Computed values

Formula, Symmetry, Theory, Remark, Result, experimental value
HfTiBN, R3m, PET-OMat-S (machine-learned potential), -, elastic modulus C44 145.9 GPa, -
GaBP2, P3m1, PET-OMat-S (machine-learned potential), -, "elastic modulus C44 69.25 GPa; isotropic Poisson ratio (VRH) 0.206; Vickers hardness (empirical model) 11.22 GPa; longitudinal sound speed in the polycrystalline material 7.376 km s⁻¹; speed of sound (shear waves, polycrystal) 4.486 km s⁻¹; Debye temperature derived from elastic moduli 585.3 K", -
TiNiSi4, R-3m, SevenNet-l3i5 (machine-learned potential), -, elastic modulus C44 64.74 GPa, -
Bi5SbSe4Te5, P3m1, MACE-MPA-0+D3(BJ) (machine-learned potential), -, elastic modulus C44 20.73 GPa; isotropic Poisson ratio (VRH) 0.300, -
ScGaIn2O6, R3, MACE-MPA-0 (machine-learned potential), -, "elastic modulus C44 63.58 GPa; maximum zone-centre vibrational frequency of the computational cell 597.8 cm-1; isotropic Poisson ratio (VRH) 0.315; longitudinal sound speed in the polycrystalline material 6.411 km s⁻¹; speed of sound (shear waves, polycrystal) 3.333 km s⁻¹; Debye temperature derived from elastic moduli 484.0 K", -
ScGaO3, R32, MACE-MPA-0 (machine-learned potential), -, "elastic modulus C44 68.35 GPa; maximum zone-centre vibrational frequency of the computational cell 628.1 cm-1; isotropic Poisson ratio (VRH) 0.311; longitudinal sound speed in the polycrystalline material 7.536 km s⁻¹; speed of sound (shear waves, polycrystal) 3.943 km s⁻¹; Debye temperature derived from elastic moduli 590.6 K", -
AgBiO2, R-3m, PBE, -, "elastic modulus C44 9.24 GPa; isotropic Poisson ratio (VRH) 0.395; longitudinal sound speed in the polycrystalline material 3.853 km s⁻¹; speed of sound (shear waves, polycrystal) 1.606 km s⁻¹; Debye temperature derived from elastic moduli 202.9 K", -
PbSiGe2, R3m, MACE-MPA-0 (machine-learned potential), -, elastic modulus C44 17.64 GPa, -
CoCuSi4, R-3m, SevenNet-0 (machine-learned potential), doubtful: it relaxed to a cell whose proportions differ from the given one's by over 8%, elastic modulus C44 16.39 GPa, -
ZrMoCN, P3m1, PET-OMat-S (machine-learned potential), -, elastic modulus C44 110.2 GPa, -
Ge3Sn3N8, P-6, PBEsol, -, elastic modulus C44 45.14 GPa; maximum zone-centre vibrational frequency of the computational cell 843.0 cm-1, -
Ni (nickel), Fm-3m, r²SCAN, -, "elastic modulus C44 147.0 GPa; max. atomic spin moment ms 0.816 Bohr magnetons; isotropic Poisson ratio (VRH) 0.285; longitudinal sound speed in the polycrystalline material 6.283 km s⁻¹; speed of sound (shear waves, polycrystal) 3.443 km s⁻¹; Debye temperature derived from elastic moduli 521.5 K", "C44 = 125 GPa (single crystal, 300 K), ordered moment = 0.6 μB (for Ni, reduced to saturation at 0 K), Poisson's ratio = 0.31 (fcc, 298 K), longitudinal speed of sound = 5600 m/s (298 K), transverse speed of sound = 2990 m/s (polycrystal, unmagnetized), Debye temperature = 441 K (calorimetric, from heat capacity at moderate temperatures)"